r2SCAN+D3(BJ) predicts that ordered Sc₂Se₀.₇₅Te₀.₂₅ (P3m1) has a ρ of 4.333 g/cm^3, a mean nearest-neighbour (NN) spacing of 2.817 Å, a cell parameter a of 3.651 Å, a cell length c of 24.04 Å and a ⟨d⟩ from the Sc site to its 6 NNs of 3.006 Å. rVV10 gives NbSi₄C₃Ge₂ (P3m1) a ρ of 4.372 g/cm^3, a mean nearest-neighbour (NN) spacing of 2.103 Å, a cell parameter a of 3.062 Å, a cell length c of 18.08 Å and a first-shell ⟨d⟩ at the Nb site of 2.136 Å. DFT (PBEsol) predicts that TiMoCu₄ (F-43m) has a ρ of 8.629 g/cm^3, a mean nearest-neighbour (NN) spacing of 2.519 Å, a cell parameter a of 6.741 Å and a ⟨d⟩ from the Cu site to its 6 NNs of 2.383 Å. When YSn3 (Pm-3m) is measured, a = 4.667 Å (experimental value quoted from Kawashima et al.). DFT (PBE) gives AuCu3-type YSn₃ a ρ of 7.009 g/cm^3, a mean nearest-neighbour (NN) spacing of 3.341 Å, a cell parameter a of 4.724 Å and a ⟨d⟩ from the Sn site to its 12 NNs of 3.341 Å. DFT (PBEsol) predicts that LuYOsCu (F-43m) has a ρ of 11.46 g/cm^3, a mean nearest-neighbour (NN) spacing of 2.899 Å, a cell parameter a of 6.694 Å and a ⟨d⟩ from the Cu site to its 8 NNs of 2.899 Å. DFT (PBEsol) gives VIr2NbO8 (Pm) a ρ of 8.500 g/cm^3, a mean nearest-neighbour (NN) spacing of 1.941 Å, a cell parameter a of 4.553 Å, a lattice parameter b of 3.086 Å, a cell length c of 9.127 Å and a β angle of the conventional unit cell of 90.34 °. DFT (PBEsol) gives Li₆BiAsO₈ (P2) a ρ of 5.042 g/cm^3, a mean nearest-neighbour (NN) spacing of 1.961 Å, a cell parameter a of 5.088 Å, a lattice parameter b of 6.076 Å, a cell length c of 5.107 Å and a β angle of the conventional unit cell of 108.9 °. DFT (PBEsol) gives Ga3AlN2Sb2 (Cm) a ρ of 5.751 g/cm^3, a mean nearest-neighbour (NN) spacing of 2.122 Å, a cell parameter a of 12.12 Å, a lattice parameter b of 3.644 Å, a cell length c of 6.732 Å and a β angle of the conventional unit cell of 99.61 °. Measurements on TaIr3 (Pm-3m) find a density of 20.6 g/cm³ (approximate) and a = 3.889 Å (diffraction). DFT (PBEsol) gives L12 TaIr₃ a ρ of 21.45 g/cm^3, a mean nearest-neighbour (NN) spacing of 2.747 Å, a cell parameter a of 3.885 Å and a ⟨d⟩ from the Ta site to its 12 NNs of 2.747 Å. DFT (PBEsol) gives FeCoPt (P3m1) a ρ of 13.63 g/cm^3, a mean nearest-neighbour (NN) spacing of 2.489 Å, a cell parameter a of 2.652 Å, a cell length c of 6.199 Å and a ⟨d⟩ from the Pt site to its 12 NNs of 2.653 Å. Experiment gives InAs (P63mc) a = 4.274 Å (wurtzite). Experiment gives InAs (cubic -43m, F-43m) a density of 5672 kg/m³. DFT (PBE) predicts that wurtzite InAs (P63mc) has a ρ of 5.317 g/cm^3, a mean nearest-neighbour (NN) spacing of 2.678 Å, a cell parameter a of 4.367 Å, a cell length c of 7.175 Å and a ⟨d⟩ from the As site to its 4 NNs of 2.680 Å. DFT (PBEsol) predicts that Sc₂InN₃ (P-3m1) has a ρ of 5.881 g/cm^3, a mean nearest-neighbour (NN) spacing of 2.249 Å, a cell parameter a of 3.218 Å, a cell length c of 15.54 Å and a ⟨d⟩ from the In site to its 6 NNs of 2.309 Å. As measured, unstrained NaI (Fm-3m) has a density of 3.67 g/cm³. DFT (PBEsol) predicts that sodium iodide (NaI) (Fm-3m) (+0.8% biaxial strain parallel to (110)) has a ρ of 3.775 g/cm^3, a mean nearest-neighbour (NN) spacing of 3.199 Å, a minimum first-shell distance around Na of 3.199 Å, a longest Na bond length in the first coordination shell of 3.222 Å and a strain perpendicular to the (110) plane of -0.626 %. DFT (PBEsol) gives ordered Cd₀.₅Mg₀.₅S₀.₅Se₀.₅ (R3m) a ρ of 4.074 g/cm^3, a mean nearest-neighbour (NN) spacing of 2.518 Å, a cell parameter a of 4.149 Å, a cell length c of 20.32 Å and a ⟨d⟩ from the Mg site to its 4 NNs of 2.510 Å. DFT (PBEsol) gives MgNiF₄ (Cmmm) a ρ of 4.025 g/cm^3, a mean nearest-neighbour (NN) spacing of 1.989 Å, a cell parameter a of 6.518 Å, a lattice parameter b of 6.567 Å, a cell length c of 3.065 Å and a ⟨d⟩ from the Ni site to its 6 NNs of 1.999 Å. r2SCAN meta-GGA predicts that TaMoW₂ (Pmmm) has a ρ of 16.41 g/cm^3, a mean nearest-neighbour (NN) spacing of 2.760 Å, a cell parameter a of 3.196 Å, a lattice parameter b of 4.500 Å, a cell length c of 4.537 Å and a ⟨d⟩ from the Mo site to its 8 NNs of 2.767 Å.